Simulation summary

[PBE0@PBE] 2H-WTe2 [P63/mmc]: calculated widest gap near the Fermi level = 1.848 eV, calculated gap between filled and empty levels = 1.848 eV; vs expt.: WTe2 (1T' monolayer, Pmn21): band gap = 0.06 eV (monolayer, film, doped, ARPES)
[DFT (PBEsol)] CoNi [R-3m], (10-10) surface, 4.9 Å film: net moment = 1.22 μB/atom
[DFT (r2SCAN)] Li2HfN2 [P-3m1], (10-11) surface, 10.0 Å film: ionization energy = 3.51 eV
[DFT (r2SCAN)] ScInSi₂O₇ [C2, No. 5], Zn substituting for In (ZnIn), substituted fraction x = 1/4: lattice constant a = 6.551 Å, lattice constant b = 8.559 Å, lattice constant c = 4.709 Å, mean distance from the doped site to its 6 nearest neighbours = 2.157 Å, change in volume per atom = -0.641 %
[PBE+D3] CdO [P4₂/mnm, No. 136], (100) facet, 6.1 Å thick (remark: doubtful: it includes the strain energy of another functional's geometry): surface energy = 0.80 J/m2; vs expt.: CdO (Fm-3m): mean surface energy = 0.5 J/m² (rough surface enthalpy from heat of dissolution of powder, heat of solution calorimetry)
[PBE+D3(BJ)] Ga₂Te₂ClI [P2/m, No. 10], 2D form, 2 monolayers: mean distance to the nearest neighbour = 2.483 Å, height between the outermost atoms = 13.21 Å, mean spacing of the layers = 7.295 Å
[DFT (PBEsol)] In₂GaB₃Al₂P₈ [Pm, No. 6]: volume = 17.7 Å³/atom
[revPBE] CdZnS₂ [P3m1, No. 156], (112̄0) facet, 7.9 Å thick: calculated smallest direct gap = 2.300 eV
[PBE+D3(BJ)] beta-ZrNBr, 2D form, 2 monolayers: ionization energy = 6.17 eV
[r2SCAN+SOC] B₂NSb [P3m1, No. 156]: density of states within about 0.4 eV of the Fermi level = 0.197 states/eV per atom
[HSE06+D3(BJ)] Sn₂SiGeO₈ [Immm, No. 71]: calculated band gap = 3.35 eV
[rev-vdW-DF2] GeH [P3̄m1, No. 164], 2D form, 1L: electron affinity = 4.02 eV
[DFT (PBEsol)] Li [Fm3̄m, No. 225], (110) facet, 6.1 Å thick: density of states within about 0.2 eV of the Fermi level = 0.580 states/eV per atom
[DFT (PBEsol)] Al₃GaAs₂N₂ [Fmm2, No. 42]: density = 4.307 g/cm³, mean distance to the nearest neighbour = 2.088 Å, lattice constant a = 6.998 Å, lattice constant b = 7.187 Å, lattice constant c = 10.07 Å, mean distance from Ga to its 2 nearest neighbours = 2.116 Å
[hybrid DFT (HSE06)] InGa₃S₄ [P3m1, No. 156]: calculated widest gap near the Fermi level = 2.214 eV, calculated gap between filled and empty levels = 2.214 eV
[AM05] Mg2Si, (111) film, about 15 Å thick, with Pb for the outermost Mg: work function = 3.27 eV
[DFT (PBE)] Bi₂O₂S [I4/mmm, No. 139], (101) facet, 3.7 Å thick: surface energy = 0.25 J/m2
[DFT (PBEsol)] PtPb [P6₃/mmc, No. 194], (112̄0) facet, 4.3 Å thick: density of states within about 0.4 eV of the Fermi level = 0.423 states/eV per atom
[DFT (PBEsol)] Ba₂CaTa₃O₉ [P3̄m1, No. 164]: volume = 13.3 Å³/atom
[DFT (PBEsol)] InGa₂P₂Bi [P3m1, No. 156]: density of states within about 0.4 eV of the Fermi level = 0.099 states/eV per atom
[DFT (PBEsol)] In5P3Sb2 [R3m]: volume = 28.9 Å³/atom
[r2SCANh] rutile TiO₂, (110) facet, 9.7 Å thick: calculated band gap = 2.58 eV; vs expt.: bulk TiO2 (rutile, P42/mnm): band gap = 3.0 eV (direct)
[WC] Fe₃NiP₂ [Pmn2₁, No. 31], (100) facet, 3.5 Å thick (remark: doubtful: it includes the strain energy of another functional's geometry): surface energy = 2.34 J/m2
[PBEsol+D3] RbAuBr₃ [C2/m, No. 12], (010) facet, 11.2 Å thick: ionization energy = 6.13 eV
[rev-vdW-DF2] GeBiSbTe4 [R3m], sheet, 1 layer: mean electron mass = 0.09 m_e
[DFT (LDA)] GeSiCSn [P3m1]: density of states within about 0.4 eV of the Fermi level = 0.062 states/eV per atom
[optB88-vdW] Ti₃CrN₄ [C2/m, No. 12], (010) facet, 7.4 Å thick: density of states within about 0.2 eV of the Fermi level = 0.483 states/eV per atom, spin polarisation near the Fermi level = -14.63 %, largest spin moment on one atom = 2.017 μB
[DFT (LDA)] NbWS₂Se₂ [P6̄m2, No. 187], neutral interstitial O (Oᵢ), 24-atom host supercell, chemical potentials taken from the elemental phases (remark: doubtful: it includes the strain energy of another functional's geometry): defect formation energy = -1.14 eV
[DFT (PBE)] Y2ScInN4 [Pmmm], C substituting for N (next to 2 In, 2 Sc and 2 Y), 1 in 16: lattice constant a = 3.399 Å, lattice constant b = 4.759 Å, lattice constant c = 6.776 Å, mean distance from the doped site to its 6 nearest neighbours = 2.397 Å, change in volume per atom = 0.740 %
[DFT (PBE)] zinc-blende GaSb [F4̄3m, No. 216], Si substituting for Ga (SiGa), doped with 12.5% silicon: calculated gap between filled and empty levels = 0.000 eV
[PET-MAD-S 1.6+D3(BJ) (machine-learned potential)] Hf₄TiSe₁₀ [C2/m, No. 12], 2D form, 1L: cleavage energy = 0.36 J/m2
[HSE06@PBE] zinc-blende CdS: calculated band gap = 1.92 eV; vs expt.: band gap = 2.42 eV (sphalerite, 298 K)